DFT results

We ran DFT-r2SCAN on a neutral missing O atom (v_{O}) in MoMgCa2O6 [P2_1/c, No. 14] (remark: unsure) and found that its change in total supercell magnetisation on introducing a vacancy is 0.00 μB.
We ran DFT-r2SCAN on Pt4Os2Ni2Co [I4/mmm, No. 139] and found that its formation enthalpy is -0.05 eV/atom.
When ReCsSiN4 [P-3m1, No. 164] is calculated with DFT-HSE06, the calculated smallest direct gap is 2.43 eV.
We ran r2SCAN+D4 on TiAuPtTe6 [P312, No. 149] and found that its total magnetic moment per atom is 0.00 μB per atom.
We ran r2SCAN+rVV10 on IrLa2Si3 [P6/mmm, No. 191] and found that its bulk modulus B0 is 107 GPa.
We ran r2SCAN+rVV10 on VCr22MnO72 [Pm, No. 6] and found that its mass density is 3.03 g cm⁻³, its energy relative to competing phases is 72 meV/atom and its cohesive energy Ec is 4.73 eV/atom.
We ran DFT-r2SCAN on K3LiSi4 [Pnma] and found that its calculated electronic band gap is 1.77 eV.
When V2O4B [Pnma, No. 62] is calculated with DFT-r2SCAN, the cell volume per atom is 9.7 Å3/atom.
We ran DFT-r2SCAN on famatinite Cu3SbS4 [I-42m] and found that its total magnetic moment per atom is 0.00 μB per atom.
We ran DFT-r2SCAN on InHgKCs2TeS3 [P2_1/c, No. 14] and found that its total magnetic moment per atom is 0.00 μB per atom.
When Na2CaNi [Cmcm] is calculated with DFT-r2SCAN, the modulus of rigidity (G) is 8 GPa and the modulus of elasticity is 20 GPa.
When the (011) surface of PbGe7O16 [P2] is calculated with DFT-r2SCAN, the surface energy γ is 0.81 J/m².
When Sn4NiTe2 [P-3m1, No. 164] is calculated with DFT-r2SCAN, the total magnetic moment per atom is 0.00 μB per atom.
We ran r2SCAN+D4 on Au2TeO6 [P21/c] and found that its bulk modulus B0 is 113 GPa.
When a neutral missing Se atom (v_{Se}) in Ba3Ge4Se [I4/mcm, No. 140] (Se-rich) is calculated with r2SCAN+rVV10, the defect formation enthalpy ΔHf is 4.51 eV.
Measurements on FeB2 (P6/mmm) find a volume of 8.12 Å³/atom (diffraction). We ran DFT-r2SCAN on FeB2 [Pnma, No. 62] and found that its cell volume per atom is 7.1 Å3/atom.
When TiAlO3 [Cc, No. 9] is calculated with r2SCAN+U, the formation enthalpy is -3.22 eV/atom.
We ran RPBE on PbAl3Au2 (0001) [P-3m1, No. 164] (slab: large) and found that its energy of oxygen adsorption with the revised Perdew–Burke–Ernzerhof (RPBE) functional is 1.05 eV.
When Ir2Fe (1 1 0) [Immm, No. 71] is calculated with DFT-r2SCAN, the surface energy γ is 2.22 J/m².
We ran r2SCAN+D4 on SbSeBr (1 0 1) [Pnma, No. 62] and found that its ionisation energy is 6.03 eV.
When LaP3N6 (1 0 0) [Pa-3, No. 205] is calculated with DFT-r2SCAN, the ionisation energy is 6.17 eV.
We ran DFT-r2SCAN on Zn3Ag3Sc4 [P4/mmm, No. 123] and found that its total magnetic moment per atom is 0.00 μB per atom.
When NbTaLi2O4 [Pm, No. 6] is calculated with r2SCAN+rVV10, the formation enthalpy is -2.48 eV/atom.
We ran RPBE on ZnCu3Ni9V3 (0 0 1) [P2_1/m, No. 11] (slab: large) and found that its energy of hydrogen adsorption with the revised Perdew–Burke–Ernzerhof (RPBE) functional is -0.18 eV, its energy of sulfur adsorption with the revised Perdew–Burke–Ernzerhof (RPBE) functional is -0.95 eV and its hydrogen adsorption energy minus sulfur adsorption energy calculated with the RPBE functional is 0.77 eV.